Cu1 K1 Se3 Th1 [No. 63]; r2SCAN+rVV10; ρ 5.84 g/cm^3; E_hull (compound itself excluded from the hull) -44 meV/atom; cohesive energy 4.78 eV per atom
Ba2 Pt1 [No. 166]; r2SCAN+rVV10; ρ 5.86 g/cm^3; E_hull (compound itself excluded from the hull) -19 meV/atom; cohesive energy 4.19 eV per atom; Fermi-level density of states 0.44 per eV per atom
ordered RbI0.75Br0.25 [No. 65]; r2SCAN+rVV10; volume 47 Å³/atom
Bi1 Cs1 Na2 [No. 194]; r2SCAN+rVV10; shear elastic modulus 4.9 GPa; Young's modulus 13.4 GPa
Cl6 Co1 Li1 W1 [No. 3]; r2SCAN+U; volume 23 Å³/atom
Al1 As1 Ba2 O6 [No. 225]; r²SCAN; calculated direct band gap 1.13 eV
C14 Laves phase TiFe2 [No. 194]; r²SCAN; ρ 6.64 g/cm^3; E_hull (compound itself excluded from the hull) 7 meV/atom; cohesive energy 4.88 eV per atom; Fermi-level density of states 0.51 per eV per atom
Cl10 Cs3 N1 W2 [No. 139]; r2SCAN+U+rVV10; calculated direct band gap 1.45 eV
SnF4 (tin(IV) fluoride) [No. 88]; r2SCAN+rVV10; volume 12 Å³/atom [observed: SnF4 (I4/mmm): volume = 13.01 Å³/atom (diffraction)]
Fe2O3 (ferric oxide) [No. 9]; PBE; largest site-resolved magnetic moment 3.13 μB; magnetization 0.00 T; energy of the lowest non-ferromagnetic order relative to the ferromagnetic state -683 meV per magnetic atom [observed: Fe2O3 (maghemite): saturation magnetisation = 0.54 T; Fe2O3 (α, corundum, R-3c): ordered moment = 5 μB (for Fe, approximate, neutron diffraction)]
O8 P1 V1 Y2 [No. 119]; r2SCAN+U; volume 13 Å³/atom
Ba2 H5 Ir1 [No. 9]; DD-r2SCANH with spin-orbit coupling; DD-r2SCANH minimum direct gap minus fundamental gap 0.05 eV
Cs2 F4 Sr1 [No. 139], compare: mixture; PBEsol; volume calculated with the PBEsol functional 23.43 Å³/atom; energy of formation ΔE_f (GGA-PBEsol) -3.194 eV per atom
F4 K4 Mn1 O1 [No. 11]; r²SCAN; largest site-resolved magnetic moment 3.91 μB; magnetization 0.00 T; energy of the lowest non-ferromagnetic order relative to the ferromagnetic state -75 meV per magnetic atom
Ca1 O6 Sr1 Tc2 [No. 26]; r²SCAN; formation energy -2.4 eV per atom
Be1 Cu1 Ge1 Li1 [No. 216]; HSE06; calculated band gap 0.0 eV
Re1 Ru1 Sb2 Ta2 [No. 122]; PBE; formation energy -0.1 eV per atom
Re1 S6 Ta3 [No. 6]; r²SCAN; volume 17 Å³/atom
Co1 Fe3 Pt2 [No. 123]; PBE; calculated band gap 0.0 eV
O4 Ti1 V1 [No. 36]; r2SCAN+rVV10; ρ 3.90 g/cm^3; cohesive energy 6.53 eV per atom
Ag1 F6 K1 [No. 148]; diffusion Monte Carlo on cohesion (with LDA's fixed nodes); diffusion Monte Carlo cohesive energy 2.22 eV per atom
Bi2 Cs1 Cu1 S4 [No. 36]; HSE06; calculated band gap 1.3 eV
Fe1 N2 Sm1 [No. 123]; r2SCAN linear response, Monte Carlo; Néel temperature from linear-response theory 546 K
C1 Cu1 Sc1 [No. 216]; r²SCAN; net spin moment 0.0 μ_B/atom
Ba1 Cd1 S4 Ti1 [No. 82]; PBE; net spin moment 0.0 μ_B/atom
ordered Na0.25Li0.75Cl [No. 166]; HSEsol; calculated band gap 7.2 eV
H4 Mn1 Ti1 [No. 123]; r²SCAN; formation energy -0.3 eV per atom
Cu1 Li2 N1 [No. 164]; HSE06 with spin-orbit coupling; HSE06 band gap including spin-orbit coupling 0.39 eV; VB-edge spin splitting Δ_v from HSE06 0.000 meV; Rashba parameter at the valence band maximum (HSE06) 0.00 eV Å; HSE06 spin-splitting energy ΔE at the CBM 0.000 meV; Rashba spin-orbit coupling parameter at the bottom of the conduction band in HSE06 0.00 eV Å; valley splitting energy at the top of the valence band with the HSE06 hybrid functional 0.000 meV
Tl4GeS4 [Cc]; r2SCAN+rVV10; negative of the reaction energy for O2 uptake 4.19 eV per molecule; first-step O2 uptake by mass 15.7 %
As2 Na1 Pt2 Y1 [No. 194], non-spin-polarized; r²SCAN; formation energy -0.9 eV per atom
Cs2 Fe2 O5 Ti1 [No. 113]; r2SCAN+U; formation energy -2.1 eV per atom
SrCO3 (strontium carbonate) [No. 36]; the learned potential PET-MAD, at its own relaxed structure and not DFT's; MLIP-relaxed volume 12.55 Å³/atom; formation energy predicted by a machine-learning potential -2.485 eV per atom; energy above competing phases from a machine-learned potential 66 meV/atom [observed: SrCO3 (Pnma): volume = 12.95 Å³/atom (diffraction), formation enthalpy = -1220.1 kJ/mol (298 K)]